formula & symmetry & case & functional & result & experiment \\
\hline
In$_{3}$BP$_{3}$Sb & Amm2, No. 38 & - & evGW0@PBEsol & calculated smallest direct gap 0.762 eV & - \\
zinc-blende SiGe & F$\bar{4}$3m, No. 216 & (110) biaxial strain, ε = +1% & r²SCAN & calculated smallest direct gap 1.856 eV & - \\
RbCdBiF$_{6}$ & P312, No. 149 & fixed RbHgBiF$_{6}$ cell & HSE06 & calculated smallest direct gap 6.041 eV & - \\
Be3ZnSe3Te & Pm & - & GGA-PBEsol & calculated smallest direct gap 1.935 eV & - \\
Ga4SnSb2Te & I-42m & - & HSE06 & calculated smallest direct gap 0.687 eV & - \\
Sr2PtTeO6 & C2/m & - & LC-ωPBE+SOC & calculated smallest direct gap 9.007 eV & - \\
LiYS$_{2}$ & P$\bar{3}$m1, No. 164 & - & sX-LDA & calculated smallest direct gap 2.978 eV; hole mass (harmonic mean over directions) 0.514 m_e & - \\
BeZn$_{5}$SSe$_{5}$ & Pm, No. 6 & - & HSE06 & calculated smallest direct gap 2.759 eV & - \\
Ga$_{4}$AlN$_{5}$ & Imm2, No. 44 & - & r²SCAN & calculated smallest direct gap 2.582 eV & Al0.2Ga0.8N (alloy, P63mc): band gap = 3.81 eV (film, photoluminescence peak) \\
CaInCl$_{3}$ & Cmcm, No. 63 & - & LDA & calculated smallest direct gap 3.084 eV & - \\
FrGaO$_{2}$ & I$\bar{4}$2d, No. 122 & (001) biaxial strain, ε = -3.6% & SG4 & calculated smallest direct gap 2.808 eV & - \\
Cs$_{2}$BaCaZnSe$_{4}$ & Cm, No. 8 & +3% (010) biaxial strain, out-of-plane dimension fixed & r²SCAN & calculated smallest direct gap 2.047 eV & - \\
ZrMo2O8 & C2/c & - & vdW-DF-cx & calculated smallest direct gap 2.938 eV & - \\
MgZnIn4O8 & F-43m & -2.25% uniaxial strain along [111] & vdW-DF-cx & calculated smallest direct gap 1.663 eV & - \\
Al5P4Sb & I-4 & - & B1WC & calculated smallest direct gap 2.417 eV & - \\
K$_{2}$InBiCl$_{6}$ & R3, No. 146 & - & HSE06 & calculated smallest direct gap 3.081 eV & - \\
AsNO & I2$_{1}$2$_{1}$2$_{1}$, No. 24 & - & revM11 & calculated smallest direct gap 10.19 eV & - \\
SrYAuSTe$_{2}$ & Cmcm, No. 63 & fixed SrLaAuSTe$_{2}$ cell & PBE0 & calculated smallest direct gap 2.207 eV & - \\
BaPb2SnTe4 & P4/mmm & - & HSE06 & calculated smallest direct gap 1.213 eV; hole mass (harmonic mean over directions) 0.223 m_e & - \\
ZnGeO3 & Amm2 & +1.6% uniaxial strain along [010] & r²SCAN+D3(BJ)-ATM & calculated smallest direct gap 2.067 eV & - \\
ZnIn3BiTe4 & P1 & - & HSE06 & calculated smallest direct gap 1.225 eV & - \\
Ag$_{2}$NaLiZn$_{2}$Se$_{4}$ & C222, No. 21 & - & GW (G₀W₀@PBEsol) & calculated smallest direct gap 2.381 eV & - \\
GaSF & R3m, No. 160 & pressure: 6 GPa & HSE12+SOC & calculated smallest direct gap 5.204 eV & - \\
HgCdSSe & R3m, No. 160 & - & N12-SX & calculated smallest direct gap 0.741 eV; hole mass (harmonic mean over directions) 0.187 m_e & - \\